ordered Mg0.5Cd0.5S (space group P3m1, trigonal), In incorporated on the Cd sublattice (site 2 of 3), 1 out of 9
functional: r2SCAN+rVV10
calculated largest energy gap near the Fermi level: 2.002 eV
calculated electronic gap between occupied and empty levels: 0.000 eV

γ-InSe
functional: HSE06
calculated largest energy gap near the Fermi level: 1.196 eV
calculated electronic gap between occupied and empty levels: 1.196 eV
lab value: band gap = 1.32 eV (rhombohedral, indirect)

BS2 (space group P21/c)
functional: DSH
calculated largest energy gap near the Fermi level: 4.155 eV
calculated electronic gap between occupied and empty levels: 4.155 eV

BaGe7P12 (space group R-3, rhombohedral), Pb incorporated on the Ge sublattice (6-fold site), 14.3% Pb doping
functional: mBJ
calculated largest energy gap near the Fermi level: 1.057 eV
calculated electronic gap between occupied and empty levels: 1.057 eV
lab value: undoped BaGe7P12 (R-3): band gap = 1.6 eV (powder, diffuse reflectance)

tetragonal GeS2 (space group I-42d, tetragonal), neutral Ge self-interstitial, supercell size: 30 atoms
functional: r2SCAN
calculated largest energy gap near the Fermi level: 1.704 eV
calculated electronic gap between occupied and empty levels: 1.704 eV
lab value: undoped GeS2 (phase not stated): band gap = 3.4 eV

CuBS2 (space group I-42d, tetragonal)
functional: AM05+SOC
calculated largest energy gap near the Fermi level: 1.668 eV
calculated electronic gap between occupied and empty levels: 1.668 eV
lab value: band gap = 3.61 eV (powder, UV-Vis diffuse reflectance)

Cs3MoO3F3 (space group R3, rhombohedral), Cl incorporated on the O sublattice, 1 out of 9
functional: B3LYP
remark: doubtful
calculated largest energy gap near the Fermi level: 2.965 eV

ordered Ge0.6875Si0.3125 (space group P1, triclinic)
functional: LDA
calculated largest energy gap near the Fermi level: 0.357 eV
calculated electronic gap between occupied and empty levels: 0.357 eV